{"formula": "SnGe", "sg": "R-3m", "case": "at 0.5 GPa", "xc": "PET-MAD-S 1.6 (machine-learned potential)", "volume [Å³/atom]": 29.2}
{"formula": "Au2V", "sg": "Immm, orthorhombic", "xc": "HSE06", "remark": "not the ground state; doubtful: it relaxed to a cell whose proportions differ from the given one's by over 8%", "volume [Å³/atom]": 17.3, "expt.": "Au2V (Cmcm): volume 15.93 Å³/atom (diffraction)"}